Simulation summary

compound & space group & system & functional & calculated band gap [eV] & expt. \\
\hline
PdNiTe4 & P2/m & +4.5% shear strain between [001] and [010] & HSE06+D3(BJ) & 0.00 & - \\
tetragonal BaScF5 & P4/mmm & lattice fixed to that of BaYF5 & GW (G0W0@PBE) & 8.24 & - \\
orthorhombic Hf2ZrVN4 & Pmm2 & lattice fixed to that of Hf2ZrTaN4 & HISS & 0.00 & - \\
orthorhombic SrCa3Au4Sb4 & Fmm2 & - & HSE06 hybrid DFT & 0.00 & - \\
monoclinic Ba3SiSe3SO & Cm & - & AK13 & 3.96 & - \\
rhombohedral MgCdPd3Si & R3m & uniaxially strained by +1.6% along [1-100], zero transverse strain & r2SCAN+rVV10 & 0.00 & - \\
rhombohedral Bi2S2Se & R3m & - & M08-SO & 2.83 & - \\
tetragonal CaAg2Ge2 & I4/mmm & +2% uniaxial deformation along [110] & HSE06 hybrid DFT & 0.00 & - \\
orthorhombic Li3Sc3Ag3Al2Ga & Imm2 & (001) biaxial strain, ε∥ = +1%, ε⊥ = 0 & DFT (PBEsol) & 0.00 & - \\
trigonal Co2AlSi2 & P-3m1 & +1.5% equibiaxial strain in (10-10) & HSE06 hybrid DFT & 0.00 & - \\
B3 magnesium telluride & - & -2% equibiaxial strain in (111) & DD-r2SCANH & 3.95 & unstrained MgTe (F-43m): band gap = 3.6 eV \\
MgZrCo & Cmcm & - & vdW-DF3-opt1 & 0.00 & - \\
rhombohedral AlB6N4P3 & R3m & - & HSE06 hybrid DFT & 0.49 & - \\
tetragonal Rb2SeO2F4 & I4/mmm & - & r2SCAN+D3(BJ) & 3.82 & - \\
tetragonal BaZrAg & P4/nmm & - & DFT (PBEsol) & 0.00 & - \\
monoclinic Hg4S2SeTe & Cm & lattice fixed to that of Pb4S2SeTe & MS0 & 0.00 & - \\